First-principles data

Na3As-type Na3P; GLLB-SC; computed energy band gap 2.26 eV
Pt5Ag3 in Cmmm; r2SCAN; ρ_calc 16.98 g/cc; mean nearest-neighbor separation 2.770 Å; a-axis lattice constant 7.802 Å; b-axis lattice constant 8.148 Å; length of lattice vector c 3.997 Å; Pt-site bond length averaged over the 12 nearest neighbours 2.821 Å
Ge3Si2 in R-3m, +1.5% biaxial strain in the (0001) plane; Tersoff (force field) (remark: without LO-TO splitting); highest phonon wavenumber at q = 0 (without LO–TO splitting) 480 1/cm
AgGaGeSe4 in I-4, +2.4% [100] uniaxial strain; ωB97X; computed lowest direct band-gap energy E_dir 6.471 eV; strain-induced change in total energy 1.650 meV/atom; uniaxial tensile stress (negative in compression) 0.901 GPa; vs observed: unstrained Ag0.5Ga0.5Ge0.5Se2 (alloy, I-42d): band gap = 1.85 eV (optical absorption)
GaBNAs in P-6m2, +1% biaxial strain in (0001), no Poisson relaxation; evGW@r2SCAN; computed lowest direct band-gap energy E_dir 0.621 eV
Al3InSe4 in Pm-3m; PBEsol; average DOS within approximately ±0.4 eV of the Fermi level 0.439 states/eV per atom; Hill-averaged shear modulus GH 19.15 GPa; E_Hill 52.52 GPa; highest Γ-point phonon frequency of the simulation cell 184.5 1/cm; energy relative to the composition-weighted average of InSe and AlSe in their Fm-3m forms 41.33 meV/atom; Poisson's ratio (Voigt–Reuss–Hill average) 0.371
Rb2GeF4Br2 in I4/mmm, under biaxial strain of +0.75% in the (100) plane; r2SCAN; length of lattice vector c 9.013 Å; ρ_calc 3.501 g/cc; mean nearest-neighbor separation 2.187 Å; shortest Rb–neighbor distance in the first coordination shell 2.848 Å; distance from Rb to its farthest first-shell neighbor 2.856 Å; strain along the (100) plane normal -0.411 %
NbWAl in I4mm; rev-vdW-DF2; average DOS within approximately ±0.2 eV of the Fermi level 0.476 states/eV per atom; Fermi-surface average of vF 3.991 10⁵ m/s
YNi4Cu in F-43m; PBEsol; formation energy from the elements -0.27 eV/atom
cubic SrTiO3, +2.25% shear, axes [110] and [001]; r2SCAN; strain-induced change in total energy 2.309 meV/atom; shear component of the stress tensor 2.750 GPa
Hg2SnGeP4 in I-4; r2SCAN (remark: without LO-TO splitting); highest phonon wavenumber at q = 0 (without LO–TO splitting) 363 1/cm
YMn2Zn in R3m; PBEsol; ρ_calc 6.624 g/cc; mean nearest-neighbor separation 2.488 Å; a-axis lattice constant 3.909 Å; length of lattice vector c 15.02 Å; Mn-site bond length averaged over the 6 nearest neighbours 2.365 Å